First-principles data

| crystal | space group | system | functional | remark | result | measured |
|---|---|---|---|---|---|---|
| β-VTeO₄ | - | - | DFT-r2SCAN | the magnetic order is undecided | net spin moment 0.2 μB per atom | - |
| Ca₄NH₅ | P-3m1 | - | AFQMC on cohesion (against r2SCAN+rVV10) | - | ΔE_coh (AFQMC − DFT) -0.27 eV atom⁻¹ | - |
| BaGe2 | Pnma | (100) surface | DFT-r2SCAN | - | specific surface energy 0.5 J m⁻² | - |
| YAu2 | I4/mmm | - | DFT-r2SCAN | - | atomic volume 21 Å3/atom | - |
| FeMo₂B₂ | P4/mbm | (100) surface | DFT-r2SCAN | - | specific surface energy 3.3 J m⁻² | - |
| Fe₁₅Mn₂Sm₂ | R-3m | - | DFT-r2SCAN | - | enthalpy of formation 0.1 eV atom⁻¹ | - |
| ilmenite-type SnMnO₃ | - | - | DFT-r2SCAN | - | enthalpy of formation -1.9 eV atom⁻¹ | - |
| Ti₃Ba₃O₈ | P-1 | - | r2SCAN+U | - | compression modulus 135 GPa | - |
| Cs2Se3 | Cmc21 | - | r2SCAN+rVV10 | - | atomic volume 37 Å3/atom | volume 37.86 Å³/atom (diffraction) |
| InSbSe₂ | R-3m | - | r2SCAN+rVV10 | - | enthalpy of formation -0.3 eV atom⁻¹ | - |
| Cd3BeTe4 | I-42m | - | r2SCAN+rVV10 | - | atomic volume 31 Å3/atom | - |
| Bi₂O₅S | P1 | - | DFT-r2SCAN | - | net spin moment 0.0 μB per atom | - |
| AgYTe₂ | P-42₁m | - | r2SCAN+rVV10 | - | ρ 6.40 g/cm3; signed distance to the hull of all other phases (positive above) 2 meV/atom; E_coh per atom 4.21 eV atom⁻¹ | density 6.45 g/cm³ (tetragonal, AgGdTe2 type, X-ray) |
| CdNiLa | P-62m | - | DFT-r2SCAN | - | ρ 7.79 g/cm3; signed distance to the hull of all other phases (positive above) 35 meV/atom; E_coh per atom 3.54 eV atom⁻¹; density of states at the Fermi energy 0.75 per eV per atom | - |
| holmium gallium garnet (Ga₅Ho₃O₁₂) | - | - | DFT-r2SCAN | - | enthalpy of formation -2.8 eV atom⁻¹ | - |
| Ca₂Sr₂P₂O | I4/mmm | - | DFT-r2SCAN | - | atomic volume 25 Å3/atom | - |
| Sr₂OI₂ | Ibam | - | DFT-r2SCAN | - | ρ 4.60 g/cm3; signed distance to the hull of all other phases (positive above) -18 meV/atom; E_coh per atom 4.19 eV atom⁻¹ | - |
| PbCrO₄B | Pnma | transition: Néel | HSE06 fit to orders | from a doubtful fit | paramagnetic Curie temperature θ_p by energy-mapping analysis with HSE06 -9 K | Curie-Weiss temperature -45 K |
| PdSe | P42/mbc | - | DFT-r2SCAN | - | net spin moment 0.0 μB per atom | - |
| rock-salt SrSe | Fm-3m | - | the RPA on formation and cohesion (on r2SCAN's orbitals) | - | E_coh (RPA) 4.32 eV atom⁻¹; formation energy in the random phase approximation -2.37 eV atom⁻¹ | cohesive energy 191 kcal/mol (298 K), formation enthalpy -385.8 kJ/mol (298 K) |
| Pd2Au3 | Cmcm | - | DFT-r2SCAN | - | enthalpy of formation -0.1 eV atom⁻¹ | - |
| In₃Mg₅ | Fmmm | (001) surface | DFT-r2SCAN | - | WF 3.7 eV | - |
| CuNa₂As | Cmcm | - | r2SCAN+rVV10 | - | ρ 3.76 g/cm3; signed distance to the hull of all other phases (positive above) -28 meV/atom; E_coh per atom 2.81 eV atom⁻¹ | - |
| Ni₃Pr₂Ge₅ | Ibam | (010) surface, no spin | DFT-r2SCAN | - | specific surface energy 1.1 J m⁻² | - |
| alpha-Al₂SrO₄ | - | - | DFT-r2SCAN | - | net spin moment 0.0 μB per atom | - |
| Al₈Fe₃ | C2/c | - | DFT-r2SCAN | - | maximum on-site magnetic moment 1.18 μB; J_s 0.00 T; absolute DOS spin polarization at E_F 0.00 %; magnetic energy difference ΔE = E_other − E_FM (lowest-energy other order) -53 meV per magnetic atom | - |
| CdHg₂S₃ | Cmc2₁ | - | r2SCAN+rVV10 | - | enthalpy of formation -0.4 eV atom⁻¹ | - |
| AlHS | Pnnm | - | AFQMC on cohesion (with the RPA's size correction) | - | AFQMC cohesive energy 3.72 eV atom⁻¹; fraction of the cohesive energy due to electron correlation 30 % | - |
| In₃AuSr | I4mm | - | DFT-r2SCAN | - | atomic volume 26 Å3/atom | - |
| KSbTeO₆ | P-31c | (0001) surface | DFT-r2SCAN | - | specific surface energy 0.4 J m⁻² | - |
| SiSeS | P2₁/c | - | HSE06+D3 | - | computed E_gap 3.5 eV | - |
| Mg2Al2Te2S3 | P-3m1 | - | DFT-r2SCAN | - | net spin moment 0.0 μB per atom | - |